Formula  Space group  Case  Method  Calculated E<sub>g</sub>^dir [eV]  expt.
wurtzite gallium phosphide  P6<sub>3</sub>mc, hexagonal  +0.8% axial strain in the [11-20] direction  GGA-PBEsol  1.213  GaP (P63mc): band gap = 2.19 eV (nanostructure, film, 10 K, photoluminescence excitation)
Na4BaSb2  R-3m  on the lattice of Na4BaAs2  HSE06  1.795  -
hexagonal beta-CuCNS  -  (10-10) plane strained biaxially by +0.5%  SCAN0  4.491  CuCNS (rhombohedral beta-CuCNS, R3m): smallest direct gap = 3.84 eV (film, UV-vis absorption)
Zn<sub>2</sub>Be<sub>2</sub>TeS<sub>3</sub>  Cm, monoclinic  -  TPSSh  2.829  -
Al<sub>2</sub>Ga<sub>3</sub>InSb<sub>6</sub>  P3m1, trigonal  -  HSE06  0.543  -
SiF4  I-43m  at 4 GPa  rVV10  8.284  -
ZnCdO<sub>2</sub>  C222, orthorhombic  -  r²SCAN  0.363  -
CuC<sub>2</sub>N<sub>3</sub> (copper(I) dicyanamide)  Cmcm, orthorhombic  -  RS-DDH  4.053  -
ZnLiNaO<sub>2</sub>  P3m1, trigonal  -  DD-RSH-CAM  5.095  -
Ag3NbO4  Imm2  -  BLYP  0.820  -
AuCuTlRbI<sub>4</sub>  C2, monoclinic  -  HSE06  3.762  -
Tl<sub>3</sub>NaBr<sub>4</sub>  Cmmm, orthorhombic  +1% axial strain in the [010] direction  GGA-PBEsol  1.805  -